DFT results

| crystal | symmetry | case | measured | functional | remark | result |
|---|---|---|---|---|---|---|
| half-Heusler MgPtSn | - | - | - | r²SCAN | - | optical transmission window width above the lowest-energy plasmon 0.00 eV; spectral width of the hyperbolic region 0.00 eV; chroma C* 39; perceptual lightness L* 90; a* (CIE 1976 L*a*b*) -7; b* value 39 |
| InS (indium monosulfide) | P-3m1, no. 164 | - | - | r2SCAN+rVV10 | - | magnetization M 0.0 μ_B/atom |
| Na6Ho8O12(O2)3 | P21/c | - | - | r2SCAN0 | - | ε<sub>∞</sub> 3.07 |
| Co2Ni | Pnma | - | - | r²SCAN | - | average volume per atom 11 Å3/atom |
| Hg3ZnS4 | I-42m | (110) surface | - | r²SCAN | - | surface energy per unit area 0.3 J/m2 |
| Pb<sub>3</sub>(AsO<sub>4</sub>)<sub>2</sub> (lead(II) arsenate) | P2<sub>1</sub>/c, no. 14 | temperature: 900, bands: hse06, carriers: electrons, doping: 19 | - | AMSET without the carriers' screening of phonons (r2SCAN's bands fitted to HSE06's, with spin-orbit coupling) | - | Seebeck coefficient calculated with AMSET at 900 K and an electron concentration of 10¹⁹ cm⁻³ -598 uV/K; maximum n-type power factor at 900 K (AMSET) 2.0 μW/(cm K²); (S²σ)_max along the best-performing axis (n-type, T = 900 K, AMSET) 3.4 μW/(cm K²); best-to-worst-axis S²σ ratio at 900 K from AMSET, at the electron concentration that maximizes the best-axis S²σ 3.6; ZT at optimal n-type doping (T = 900 K, assumed κ<sub>L</sub>) 0.17 |
| HfO<sub>2</sub> (hafnium oxide) | Pca2<sub>1</sub>, no. 29 | - | - | r²SCAN | - | lattice thermal conductivity along the most conductive direction at 300 K (BTE, r2SCAN) 12.35 W/(m·K) |
| LiZnInAsP | Pmm2, no. 25 | - | - | HSE | - | hole density-of-states effective mass (HSE06) 0.40 m0; electron density-of-states effective mass (HSE06) 0.09 m0; hole Fermi surface complexity factor (HSE06) 1.5; HSE06 hole effective mass along the lightest direction 0.14 m0; largest eigenvalue of the HSE06 hole effective mass tensor 1.83 m0; minimum vertical separation between the two highest valence bands near the VBM (HSE06) 0.06 eV |
| NbRhGe | F-43m, no. 216 | (210) face | - | r2SCAN+rVV10 | - | surface energy per unit area 2.7 J/m2 |
| Li<sub>3</sub>N (lithium nitride) | Pm-3m, no. 221 | temperature: 600, bands: hse06, doping: 21 | - | Boltzmann transport at a constant relaxation time (r2SCAN's bands fitted to HSE06's, with spin-orbit coupling) | - | maximum n-type power factor at 600 K (τ = 10 fs) 6.9 μW/(cm K²); maximum n-type power factor along the best axis at 600 K (τ = 10 fs) 6.9 μW/(cm K²); best-to-worst-axis S²σ ratio at 600 K, at the electron concentration that maximises the best-axis S²σ 1.0; thermoelectric power for 10²¹ holes/cm³ at 600 K assuming a constant relaxation time 198 uV/K; inertial (conductivity) effective mass at 10²¹ holes/cm³ and 600 K 2.66 m0; p-type Fermi surface complexity factor N<sub>v</sub>*K* (10²¹ cm⁻³, 600 K) 2.4 |
| BaTe<sub>2</sub> (barium ditelluride) | I4/mmm, no. 139 | - | - | GGA-PBEsol | - | formation energy -1.1 eV atom⁻¹ |
| Na2NiTiO4 | Pbcm | - | - | r2SCAN+U | - | bulk modulus B 126 GPa |
| Ti<sub>4</sub>Ta<sub>2</sub>C<sub>5</sub> | C2/m, no. 12 | - | - | isotropic Eliashberg theory in r2SCAN | - | superconducting critical temperature T<sub>c</sub> (isotropic Migdal–Eliashberg, r2SCAN) 0.0 K |
| PtVO4 | Cmmm | temperature: 300 | - | Boltzmann equation in the hybrid HSE06 | without scattering by spins | orientationally averaged κ<sub>ph</sub> at T = 300 K from the BTE with HSE06 force constants 50.91 W/(m·K); lowest principal lattice thermal conductivity (LTC) at 300 K from an HSE06 phonon BTE calculation 32.89 W/(m·K); lattice thermal conductivity anisotropy ratio κ<sub>max</sub>/κ<sub>min</sub> at 300 K (BTE, HSE06) 2.53 |
| Pb<sub>2</sub>HfTiO<sub>6</sub> | R3, no. 146 | - | - | r2SCAN with the gap of HSE06, with independent particles | - | film extinction coefficient at 532 nm 0.00; optical constant n of the film at a wavelength of 532 nm 2.51 |
| Cu<sub>2</sub>HgZn<sub>2</sub>Si<sub>2</sub>Te<sub>8</sub> | P-4, no. 81 | temperature: 600, bands: hse06, carriers: holes, doping: 19 | - | r2SCAN's bands fitted to HSE06's (with spin-orbit coupling) | - | energy gap E<sub>g</sub> of the band structure used, at the HSE06+SOC level 1.17 eV |
| ZrTiS3 | C2/m | - | - | r²SCAN | - | magnetization M 0.0 μ_B/atom |
| rock salt lead telluride | - | - | thermal conductivity 2.5 W/(m K) (300 K) | r2SCAN+rVV10 | - | BTE-calculated LTC along the a axis at 300 K using r2SCAN 1.77 W/(m·K); lattice contribution to the thermal conductivity along b at 300 K (Boltzmann transport, r2SCAN meta-GGA) 1.77 W/(m·K); lattice thermal conductivity along the c axis at 300 K (BTE, r2SCAN) 1.77 W/(m·K); Λ<sub>50</sub> at 300 K (phonon BTE, r2SCAN) 4.8 nm; r2SCAN-BTE orientationally averaged lattice thermal conductivity at 300 K in the isotopically pure limit 1.78 W/(m·K); Γ<sub>4ph</sub>/Γ<sub>total</sub> of heat-carrying phonons at 300 K (r2SCAN, BTE) 19.8 % |
| Al<sub>15</sub>Si<sub>4</sub> | I-43d, no. 220 | - | - | r2SCAN, from the Fermi surface | - | average plasma frequency 6.00 eV |
| AgAu<sub>2</sub>NbTe<sub>4</sub> | P-42m, no. 111 | - | - | r2SCAN+rVV10 | - | average volume per atom 30 Å3/atom |
| Mg<sub>2</sub>Zr<sub>3</sub>C<sub>2</sub>O<sub>3</sub> | P3m1, no. 156 | - | - | r²SCAN | - | average volume per atom 13 Å3/atom |
| FeIn<sub>3</sub>O<sub>6</sub> | Ia-3, no. 206 | (111) face | - | r2SCAN+U | - | surface energy per unit area 1.0 J/m2 |
| Ca<sub>4</sub>CrV<sub>3</sub>O<sub>12</sub> | R-3, no. 148 | - | - | r2SCAN+U | - | average volume per atom 12 Å3/atom |
| Y2NiGeO6 | P21/c | temperature: 300 | - | Boltzmann equation in r2SCAN+U | without scattering by spins | average κ<sub>lat</sub> (r2SCAN+U, 300 K) 7.22 W/(m·K); κ<sub>lat</sub> along the lowest-conductivity axis (T = 300 K, BTE, r²SCAN+U) 6.92 W/(m·K); ratio of maximum to minimum directional lattice thermal conductivity at 300 K from the Boltzmann transport equation with r2SCAN+U 1.09 |
| Na2In3ZrTe6 | R-3m | - | - | r2SCAN+rVV10 | the magnetic order is undecided | magnetization M 0.1 μ_B/atom |
| Sc2Zr3N6 | C2/m | (10-1) surface | - | r²SCAN | - | ionization potential (IP) 4.3 eV |
| HfTiO<sub>4</sub> (hafnium titanate) | C2/c, no. 15 | - | - | r2SCAN with the gap of HSE06, with independent particles | - | largest principal value of the long-wavelength refractive index n<sub>∞</sub> 2.31; oscillator energy in the single-oscillator model of refractive index dispersion 8.4 eV |
| galena (PbS) | Fm-3m | - | density 7.58 g/cm³ (galena), cohesive energy 574.2 kJ/mol, or 2.976 eV per atom (standard enthalpy of atomisation at 298 K) | r2SCAN+rVV10 | - | ρ<sub>calc</sub> 7.56 g/cm³; ΔE vs. competing phases -355 meV per atom; cohesive energy 3.74 eV atom⁻¹ |
| Ti<sub>3</sub>TaN<sub>4</sub> | Pm-3m, no. 221 | - | - | GGA-PBEsol | - | formation energy -1.7 eV atom⁻¹ |
| Li<sub>5</sub>MgZnAs<sub>3</sub> | P6<sub>3</sub>mc, no. 186 | - | - | ensemble Monte Carlo (on r2SCAN's valleys corrected by HSE06) | - | transient electron drift velocity averaged over the initial 50 nm at 100 kV/cm 1.46 10⁷ cm/s; electron drift velocity v<sub>d</sub> at E = 100 kV/cm 0.84 10⁷ cm/s |
| Nb<sub>4</sub>As<sub>3</sub>Se | P-6m2, no. 187 | - | - | r2SCAN+rVV10 | - | ρ<sub>calc</sub> 8.00 g/cm³; ΔE vs. competing phases 33 meV per atom; cohesive energy 5.67 eV atom⁻¹; DOS at the Fermi level 0.39 per eV per atom |
| LuBO<sub>3</sub> (lutetium borate) | C2/c, no. 15 | - | - | a learned potential, Reuss's bound at 300 K, on a structure that the potential relaxed and DFT didn't | - | MLIP-predicted bulk modulus (Reuss average) at 300 K 181.4 GPa |